Experiment gives C6H6N2O4S (Cc) at ambient pressure a volume of 10.65 Å³/atom (291 K, diffraction).
Task: estimate the rVV10 result for C6H6N2O4S [Cc, #9] (at 4.5 GPa).
Answer: volume 8.7 Å³ per atom

Task: estimate the r2SCAN result for Cd3Be2SSe4 [I-4m2, #119] (-3% biaxial strain in the (001) plane).
Answer: volume 22.4 Å³ per atom

Q: What does SevenNet-l3i5 (machine-learned potential) give for the indium scandium nitride InSc3N4 [R3m, #160]?
A: The volume is 15.0 Å³ per atom.

Q: What does r2SCAN give for the hafnium zirconium ruthenium antimonide Hf3Zr3RuSb2 [P-62m, #189]?
A: The volume is 21.3 Å³ per atom.

Task: estimate the PBEsol result for InSnBi intermetallic [Pnma, #62].
Answer: volume 28.1 Å³ per atom

Q: What does PET-OMat-S (machine-learned potential) give for PbIn2Te4 [I422]?
A: The volume is 35.7 Å³ per atom.

Q: What does HSE06 give for La3Pd2 intermetallic [I4/mmm, #139] (remark: doubtful: it relaxed to a cell whose proportions differ from the given one's by over 8%)?
A: The volume is 28.3 Å³ per atom.

Q: What does PET-MAD-S 1.6 (machine-learned potential) give for BaIr2Tl5 intermetallic [Immm, #71] (at 1.5 GPa)?
A: The volume is 25.4 Å³ per atom.

Task: estimate the TM result for the rubidium potassium scandium sulfide RbKSc2S4 [P-6m2, #187].
Answer: volume 23.3 Å³ per atom

Task: estimate the rVV10 result for Sb4SeS2 [R-3m].
Answer: volume 28.0 Å³ per atom

Task: estimate the PBEsol result for CoCuCl3I [P1, #1].
Answer: volume 27.0 Å³ per atom

Task: estimate the r2SCAN result for CsNa4LiBi2 intermetallic [P3m1, #156].
Answer: volume 35.6 Å³ per atom

Task: estimate the PET-OMat-S (machine-learned potential) result for Nb2CoIrNi8 intermetallic [P-4m2, #115].
Answer: volume 12.2 Å³ per atom

Q: What does rVV10+SOC give for Y2TiHf3Ir6 intermetallic [Immm, #71]?
A: The volume is 18.3 Å³ per atom.

Q: What does PET-MAD-S 1.6 (machine-learned potential) give for CdAgCuGeSe2Te2 [P1, #1]?
A: The volume is 27.4 Å³ per atom.

Task: estimate the PBEsol result for Au3Ag4Cu2In3 [P3m1].
Answer: volume 17.3 Å³ per atom

Q: What does r2SCAN give for Y2Co4In3 [P-3m1]?
A: The volume is 18.1 Å³ per atom.

Task: estimate the PBEsol result for Y2TeS [R-3m, #166].
Answer: volume 24.1 Å³ per atom

Q: What does r2SCAN give for the niobium molybdenum nitride NbMoN2 [R-3m, #166] (at 3 GPa)?
A: The volume is 10.3 Å³ per atom.

Task: estimate the PET-MAD-S 1.6 (machine-learned potential) result for Rb2Sc2Bi2S [I4/mmm].
Answer: volume 33.4 Å³ per atom

As measured, IrO2 (P42/mnm) has a volume of 10.68 Å³/atom (diffraction).
Q: What does LDA give for the iridium oxide IrO2 [P42/mnm, #136]?
A: The volume is 10.3 Å³ per atom.

Task: estimate the HISS result for the iridium copper carbide IrCuC4 [Cmmm, #65].
Answer: volume 10.6 Å³ per atom

Task: estimate the r2SCAN+rVV10 result for Ge2Pb3ZnO6 [P4mm, #99].
Answer: volume 16.8 Å³ per atom

Task: estimate the r2SCAN+rVV10 result for the hafnium titanium vanadium selenide Hf2TiV2Se10 [P-3m1, #164].
Answer: volume 22.7 Å³ per atom